Simulation summary

* PdCu3Ca2Ge2P2 [C2], ε_biax = +1.6% in the (001) plane: r2SCAN unit cell dimension a 5.831 Å, b-axis lattice constant 10.25 Å, c 5.667 Å, mass density 5.730 g cm⁻³, mean nearest-neighbor separation 2.537 Å, shortest center-to-vertex distance in the Cu coordination polyhedron 2.388 Å
* Mg2GeO4 [I-42d], ε_biax = +3% in the (001) plane: HSE06 unit cell dimension a 7.317 Å, c 6.515 Å, mass density 3.527 g cm⁻³, mean nearest-neighbor separation 1.824 Å, shortest center-to-vertex distance in the Ge coordination polyhedron 1.761 Å, longest Ge bond length in the first coordination shell 1.761 Å; vs observed: unstrained Mg2GeO4 (olivine, Pnma): density 4.029 g/cm³ (single crystal, 298 K)
* AgPS [Pnma]: HSE06 unit cell dimension a 12.01 Å, b-axis lattice constant 3.538 Å, c 5.912 Å, mass density 4.521 g cm⁻³, mean nearest-neighbor separation 2.186 Å, shortest center-to-vertex distance in the P coordination polyhedron 2.057 Å
* AgPt [R-3m]: r2SCAN unit cell dimension a 2.797 Å, c 28.44 Å, mass density 15.66 g cm⁻³, mean nearest-neighbor separation 2.797 Å, shortest center-to-vertex distance in the Ag coordination polyhedron 2.797 Å, longest Ag bond length in the first coordination shell 2.903 Å
* Al6Se5S [P3m1], -1.5% biaxial strain in the (0001) plane: HSE06+D3 unit cell dimension a 3.648 Å, c 25.16 Å, mass density 3.372 g cm⁻³, mean nearest-neighbor separation 2.402 Å, shortest center-to-vertex distance in the Se coordination polyhedron 2.416 Å, longest Se bond length in the first coordination shell 2.416 Å
* SnGe2SiO8 [Cmmm], uniaxial strain ε = +1.6% along [010]: r2SCAN unit cell dimension a 6.229 Å, b-axis lattice constant 6.438 Å, c 5.820 Å, mass density 5.978 g cm⁻³, mean nearest-neighbor separation 1.858 Å, shortest center-to-vertex distance in the Ge coordination polyhedron 1.902 Å
* ReW2TaS8 [Cm], uniaxial strain ε = -1% along [001]: r2SCAN+D3(BJ) unit cell dimension a 24.66 Å, b-axis lattice constant 3.247 Å, c 5.494 Å, mass density 7.674 g cm⁻³, mean nearest-neighbor separation 2.398 Å, shortest center-to-vertex distance in the S coordination polyhedron 2.378 Å
* CdPb5Se3Te3 [P3m1]: HSE06 unit cell dimension a 4.426 Å, c 21.67 Å, mass density 7.985 g cm⁻³, mean nearest-neighbor separation 3.097 Å
* MgB2GeO6 [R-3], 2 GPa: HSE06 unit cell dimension a 4.556 Å, c 14.33 Å, mass density 4.149 g cm⁻³, mean nearest-neighbor separation 1.497 Å, shortest center-to-vertex distance in the O coordination polyhedron 1.373 Å, longest O bond length in the first coordination shell 1.373 Å
* TiZrHfSe6 [Cm], uniaxial strain ε = +2% along [100]: HSE06+D3 unit cell dimension a 19.51 Å, b-axis lattice constant 3.680 Å, c 6.226 Å, mass density 5.880 g cm⁻³, mean nearest-neighbor separation 2.612 Å, shortest center-to-vertex distance in the Zr coordination polyhedron 2.668 Å
* NaSn2As2 [R-3m], -1.5% uniaxial strain along [1-100]: PBEsol unit cell dimension a 3.965 Å, c 27.61 Å, mass density 5.381 g cm⁻³, mean nearest-neighbor separation 2.751 Å, shortest center-to-vertex distance in the Sn coordination polyhedron 2.673 Å, longest Sn bond length in the first coordination shell 2.683 Å; vs observed: unstrained NaSn2As2 (R-3m): a = 4.006, c = 27.581 Å (diffraction)
* PtCoFe [P63/mmc], 3 GPa: PBEsol unit cell dimension a 4.065 Å, c 5.157 Å, mass density 13.94 g cm⁻³, mean nearest-neighbor separation 2.424 Å, shortest center-to-vertex distance in the Fe coordination polyhedron 2.347 Å, longest Fe bond length in the first coordination shell 2.678 Å
* Al6Cu3Co [P3m1]: r2SCAN unit cell dimension a 4.079 Å, c 9.825 Å, mass density 4.825 g cm⁻³, mean nearest-neighbor separation 2.419 Å, shortest center-to-vertex distance in the Co coordination polyhedron 2.375 Å, longest Co bond length in the first coordination shell 2.759 Å
* Ba2Sc2O5 [P4/mmm], at 9 GPa: HSE06 unit cell dimension a 4.069 Å, c 7.954 Å, mass density 5.607 g cm⁻³, mean nearest-neighbor separation 2.176 Å, shortest center-to-vertex distance in the O coordination polyhedron 1.934 Å, longest O bond length in the first coordination shell 2.057 Å
* USrBa2O6 [Fm-3m]: HSE06 unit cell dimension a 8.891 Å, mass density 6.581 g cm⁻³, mean nearest-neighbor separation 2.309 Å; vs observed: a = 8.84 Å (cubic ordered perovskite, cubic or slightly distorted cubic)
* Ni8Pt2Co [C2/m], ε_biax = -0.5% in the (010) plane: PBEsol unit cell dimension a 12.74 Å, b-axis lattice constant 3.604 Å, c 5.636 Å, mass density 12.27 g cm⁻³, mean nearest-neighbor separation 2.429 Å, shortest center-to-vertex distance in the Co coordination polyhedron 2.426 Å